crystal	symmetry	system	experiment	functional	remark	result
Ga₄GeSb₂Se	I4̄2m	-	-	G0W0 with spin-orbit coupling	-	theoretical VBM–CBM gap 0.43 eV
Y₂TeSe₂	Immm	-	-	r²SCAN	-	magnetization M 0.00 Bohr magnetons per atom
(101̄2)-oriented AlSb surface	P6₃/mmc	-	-	r2SCAN+rVV10	-	surface energy γ 0.48 J/m2
Li₂Cr(CO₃)(PO₄)	P2₁	-	-	r2SCAN+U	without scattering by spins	BTE-calculated LTC along the a axis at 300 K using r2SCAN+U 2.80 W/mK; r2SCAN+U phonon thermal conductivity in the b direction at 300 K from the Boltzmann transport equation 3.13 W/mK; lattice thermal conductivity along the c axis at 300 K (BTE, r2SCAN+U) 2.36 W/mK; lattice thermal conductivity along the most conductive direction at 300 K (BTE, r2SCAN+U) 3.13 W/mK; average κL at 300 K without isotope scattering (r2SCAN+U, phonon BTE) 2.77 W/mK
CsCd₄As₃	P4/mmm	-	-	r²SCAN	-	modulus of rigidity 16 GPa; E-modulus 41 GPa
Bi2SiO5	Cmc21	-	-	HSE06, with r2SCAN's spin-orbit correction	-	theoretical bandgap of the photodiode absorber 3.66 eV
ErMnAl	Imma	(031) surface	-	r²SCAN	-	surface energy γ 1.55 J/m2
Ca₂In₂S₅	P3̄m1	-	-	r2SCAN+rVV10	-	density ρ 3.48 g/cm3; energy relative to competing phases 40 meV/atom; cohesive energy 4.28 eV/atom
InAl3N4	Cm	-	-	r2SCANh	-	electronic contribution to the dielectric constant 4.63; lowest zone-centre optical mode frequency 141 cm-1; highest Γ-point phonon frequency including LO–TO splitting 864 cm-1
Sc₅PS₄	Immm	-	-	r²SCAN	-	bulk elastic modulus 105 GPa
Y₄Ni₃Rh	Pmm2	-	-	r²SCAN	-	mean atomic volume 20.4 Å3/atom
ZrIrSb	F4̄3m	temperature: 300	thermal conductivity 9.3 W/(m K) (polycrystal, 97% dense, 300 K, laser flash)	r²SCAN	-	highest principal lattice thermal conductivity (LTC) at 300 K from an r2SCAN phonon BTE calculation 19.48 W/mK; r2SCAN-BTE orientationally averaged lattice thermal conductivity at 300 K in the isotopically pure limit 20.13 W/mK; fractional four-phonon contribution to the inverse lifetime of heat-carrying phonons at 300 K from Boltzmann transport theory at the r2SCAN level 6.0 %; phonon mean-free-path at a normalised accumulated thermal conductivity of 0.5 at 300 K (Peierls–Boltzmann equation, r²SCAN) 49.1 nm; κL along a at 300 K (BTE, r2SCAN) 19.48 W/mK; κ_lat,b (300 K, BTE, r2SCAN) 19.48 W/mK
ZrNb₂Al₄	I4/mmm	-	-	anisotropic Eliashberg theory in r2SCAN	-	superconducting transition temperature from anisotropic Eliashberg theory in r2SCAN, including any correction for spin-orbit coupling 0.0 K
IrBi₂	P1̄	-	-	r2SCAN+D4	-	mean atomic volume 26.0 Å3/atom
Ga₂BiSb	I4̄2d	-	-	r2SCAN+rVV10	-	visible light transmittance of a film 10 nm thick 32 %; −Re(ε)/Im(ε) at a wavelength of 633 nm 0.00; 633 nm reflectivity 46 %; reflectance contrast between polarisations at 633 nm 2 points; CIELAB a* − b* 3.7
PrMg₅	P6/mmm	-	-	r²SCAN	-	density ρ 2.83 g/cm3; energy relative to competing phases 45 meV/atom; Fermi-level density of states 0.68 per eV per atom